Simulation summary

Task: estimate the LDA result for the (001) SnSrF6 surface (Fm-3m, No. 225) (8.7 Å slab).
Answer: electron affinity 4.22 eV

Task: estimate the PET-OMat-S+D3(BJ) (machine-learned potential) result for In2SeS (P63mc, No. 186).
Answer: elastic constant C44 10.92 GPa and Poisson's ratio (Hill average) 0.281

Q: What does MS0 give for a molybdenum dopant on a palladium site (Mo_Pd) in CsCl-type InPd (sublattice concentration 1/16)?
A: The density of states within about 0.4 eV of the Fermi level is 0.340 states/eV per atom.

Task: estimate the r2SCAN+rVV10+SOC result for a two-dimensional crystal of Ge4SSe2Te (Pm, No. 6) (layer count 1).
Answer: cleavage energy 0.45 J/m2

Task: estimate the r²SCAN result for a neutral oxygen vacancy (V_O) (2-fold site) in glaserite-type Ru2NaRb3O8 (42-atom supercell, referenced to the pure elements).
Answer: formation energy 2.21 eV

Q: What does PBEsol give for W substituting for Pu in Na3PuO4 (Fmmm) (1 in 4) (remark: doubtful)?
A: The substitution energy is 2.54 eV.

Task: estimate the HSE06 result for the (100) surface of Nb3AsP2 (Fdd2) (3.6 Å film) (remark: doubtful).
Answer: calculated smallest direct gap 0.654 eV

Task: estimate the optPBE-vdW result for the (10-10) NiScMg surface (P-62m, No. 189) (6.1 Å slab).
Answer: density of states within about 0.2 eV of the Fermi level 0.896 states/eV per atom

Q: What does HSE06 give for a film with its surfaces parallel to the (11-20) planes of AlZnPS (~13 Å thick, indexed on the ordered crystal's axes, outermost P replaced by As)?
A: The electron affinity is 3.79 eV.

Task: estimate the PBEsol result for LuInO3 (Cmcm, No. 63).
Answer: volume 12.0 Å³/atom

Task: estimate the r²SCAN result for a neutral platinum vacancy (V_Pt) (site 2 of 2) in Cu3Pt4 (R3, No. 146) (28-atom supercell).
Answer: density of states within about 0.4 eV of the Fermi level 0.757 states/eV per atom

Q: What does r2SCAN+D3(BJ)-ATM give for a gold dopant on a zinc site (Au_Zn) (site 2 of 2) in Ta2Zn3O8 (C2/c, No. 15) (sublattice concentration 1/6)?
A: The net spin moment of the cell is 1 μB and the largest spin moment on one atom is 0.459 μB.

Q: What does HSE06+D3 give for ScSCl (Pmmn, No. 59)?
A: The lattice constant a is 3.681 Å, the lattice constant b is 5.089 Å, the lattice constant c is 7.597 Å, the density is 2.625 g/cm³, the mean distance to the nearest neighbour is 2.521 Å and the mean spacing of the layers is 7.597 Å.

Task: estimate the MACE-MPA-0 (machine-learned potential) result for Ir substituting for Rh in CaRhN (P42/mmc) (1 in 8).
Answer: substitution energy -0.16 eV

Q: What does HSE12s give for Cd substituting for Ca in Ca2CuO3 (Immm) (1 in 10)?
A: The density of states within about 0.4 eV of the Fermi level is 0.099 states/eV per atom.

Task: estimate the HSE06+D3(BJ) result for an arsenic dopant on a selenium site (As_Se) (site 3 of 3) in Ga8TeSe3S4 (Cm, No. 8) (16.7% As-doped).
Answer: calculated widest gap near the Fermi level 1.354 eV and calculated gap between filled and empty levels 0.000 eV

Q: What does WC give for Pt3Si (Pnma)?
A: The density of states within about 0.4 eV of the Fermi level is 0.321 states/eV per atom.

Q: What does r²SCAN give for a tantalum dopant on a calcium site (Ta_Ca) in Ca2SrBa4 (R-3m, No. 166) (25% Ta-doped)?
A: The lattice constant a is 6.521 Å, the lattice constant c is 28.41 Å, the mean distance from the doped site to its 8 nearest neighbours is 3.794 Å and the change in volume per atom is -11.02 %.

Task: estimate the r2SCAN+rVV10 result for Zn substituting for Ta in Ta3Sn (Pm-3n) (1 in 24).
Answer: density of states within about 0.4 eV of the Fermi level 0.751 states/eV per atom

Q: What does HISS give for the (100) surface of CaAg2SiSe4 (I222) (7.0 Å film)?
A: The electron affinity is 3.96 eV.

Task: estimate the HSE06 result for the (11-20) surface of CdTiTeO6 (P312) (10.3 Å film).
Answer: mean distance to the nearest neighbour 1.903 Å, distance between the film's outermost nuclei 9.636 Å and shortest distance between two atoms 1.682 Å

Q: What does PBEsol give for a nickel dopant on a palladium site (Ni_Pd) in CuPdHf (P4/nmm, No. 129) (sublattice concentration 1/8)?
A: The density of states within about 0.4 eV of the Fermi level is 0.347 states/eV per atom.

Q: What does HSE06 give for Bi2Te3-type indium(III) telluride (R-3m, No. 166)?
A: The density of states within about 0.4 eV of the Fermi level is 0.219 states/eV per atom.

Q: What does HSE06 give for Bi2AuAgCs4 (C2/m, No. 12)?
A: The calculated band gap is 1.36 eV.

Task: estimate the WC result for the (10-10) Hf3Sc2N4 surface (P-3m1, No. 164) (11.0 Å slab) (remark: doubtful: it includes the strain energy of another functional's geometry).
Answer: surface energy 3.03 J/m2

Task: estimate the EAM (force field) result for CuAu4 (I4/mmm, No. 139).
Answer: lowest optical phonon at the zone centre (negative if imaginary) 51.63 cm⁻¹

Q: What does r²SCAN give for a lutetium dopant on a vanadium site (Lu_V) in gurimite (barium orthovanadate) (sublattice concentration 1/4) (remark: doubtful: two programs disagree under PBEsol)?
A: The calculated widest gap near the Fermi level is 2.044 eV.
Experimentally, undoped Ba3V2O8 (R-3m) has a band gap of 3.8 eV (powder, diffuse reflectance).

Q: What does r²SCAN give for a copper dopant on a nickel site (Cu_Ni) in Al3Ni2Sc (P63/mmc, No. 194) (sublattice concentration 1/16)?
A: The density of states within about 0.4 eV of the Fermi level is 0.394 states/eV per atom.

Q: What does PBEsol give for the (001) SnCdGe2O6 surface (C2/c, No. 15) (5.3 Å slab)?
A: The calculated smallest direct gap is 2.291 eV.

Task: estimate the PET-MAD-S 1.6 (machine-learned potential) result for ScTe4 (P4/mcc).
Answer: volume 32.0 Å³/atom

Task: estimate the r²SCAN result for the (101) surface of Y3CuZn2 (P4/mmm) (6.6 Å film).
Answer: work function 3.69 eV

Task: estimate the mBEEF result for an arsenic dopant on a vanadium site (As_V) in A15 PdV3 (Pm-3n, No. 223) (sublattice concentration 1/24) (remark: doubtful: it includes the strain energy of another functional's geometry).
Answer: substitution energy -0.60 eV